First-principles data

Q: What does r2SCAN give for CdZnSe2 (space group P3m1) (under 6 GPa)?
A: The volume is 23.5 Å³ per atom.

In the lab, Ag3AsO4 (P-43n) shows a volume of 14.31 Å³/atom (diffraction).
Q: What does SevenNet-l3i5 (machine-learned potential) give for Ag3AsO4 (space group P-43n)?
A: The volume is 15.2 Å³ per atom.

Q: What does GFN1-xTB (tight binding) give for Pb4SSeTe2 (space group Pmm2) (-0.8% equibiaxial strain in (010))?
A: The volume is 26.9 Å³ per atom.

As measured, Ta (Im-3m) at ambient pressure has a volume of 18.06 Å³/atom (diffraction).
Task: estimate the spline MEAM (force field) result for bcc Ta (under 10 GPa).
Answer: volume 17.5 Å³ per atom

Q: What does PBEsol give for Pb2ZrTiO6 (space group P4/mmm)?
A: The volume is 13.2 Å³ per atom.

Experiment gives unstrained IrO2 (P42/mnm) a volume of 10.68 Å³/atom (diffraction).
Task: estimate the PBE result for rutile IrO2 (uniaxial strain ε = +1% along [001]).
Answer: volume 11.0 Å³ per atom

Q: What does SevenNet-0 (machine-learned potential) give for PdPtTe2 (space group P-3m1) (under 3 GPa)?
A: The volume is 21.8 Å³ per atom.

Task: estimate the SevenNet-0 (machine-learned potential) result for AuZnP3 (space group C2/m).
Answer: volume 18.9 Å³ per atom

Task: estimate the LDA result for AgInAsCl (space group P3m1) (+1% equibiaxial strain in (0001)).
Answer: volume 26.8 Å³ per atom

Task: estimate the rigid-ion Morse (force field) result for Ba2TiSnO6 (space group P4/mmm).
Answer: volume 13.4 Å³ per atom

Task: estimate the PBE+D3(BJ) result for In3GaSe4 (space group P3m1) (+2% equibiaxial strain in (0001)).
Answer: volume 28.8 Å³ per atom

In experiments on LaAlO3 (Pm-3m), the volume is 11.11 Å³/atom (diffraction).
Q: What does PBE give for cubic LaAlO3?
A: The volume is 11.1 Å³ per atom.

Q: What does Stillinger-Weber (force field) give for Hg6ZnS7 (space group I-4m2) (under 2 GPa)?
A: The volume is 23.6 Å³ per atom.

Q: What does PET-OMAD-S (machine-learned potential) give for As2Sb2SeTe5 (space group Cm)?
A: The volume is 28.3 Å³ per atom.

Task: estimate the PBE+D3(BJ) result for BaSnF4 (space group P4/nmm) (+2% uniaxial strain along [110]).
Answer: volume 17.6 Å³ per atom

Task: estimate the PBEsol result for Cd2HgZnTe4 (space group P3m1) (P3m1 ordered phase, 20% dissimilar pairs).
Answer: volume 32.7 Å³ per atom

Q: What does LDA give for Li2NiIn (space group F-43m) (-2.4% biaxial strain in the (111) plane)?
A: The volume is 13.3 Å³ per atom.

Q: What does PBEsol give for W4MoN5 (space group P-6m2) (+2% uniaxial strain along [0001])?
A: The volume is 10.2 Å³ per atom.

Q: What does MACE-MPA-0 (machine-learned potential) give for HfMoCN (space group P-6)?
A: The volume is 11.9 Å³ per atom.

Task: estimate the PBE result for YGaN2 (space group P3m1).
Answer: volume 15.2 Å³ per atom

Measurements on TiSi2 (Fddd) at ambient pressure find a volume of 14.14 Å³/atom (diffraction).
Task: estimate the SevenNet-l3i5 (machine-learned potential) result for C54 TiSi2 (space group Fddd) (at 16 GPa).
Answer: volume 12.9 Å³ per atom

Q: What does PET-OMAD-S (machine-learned potential) give for Al3P2As (space group P3m1)?
A: The volume is 21.2 Å³ per atom.

Task: estimate the SevenNet-0 (machine-learned potential) result for Sn2TeO5 (space group C2/c).
Answer: volume 15.0 Å³ per atom

Task: estimate the MACE-MPA-0 (machine-learned potential) result for GaScAl2O6 (space group R3) (-1.6% biaxial strain in the (11-20) plane).
Answer: volume 9.6 Å³ per atom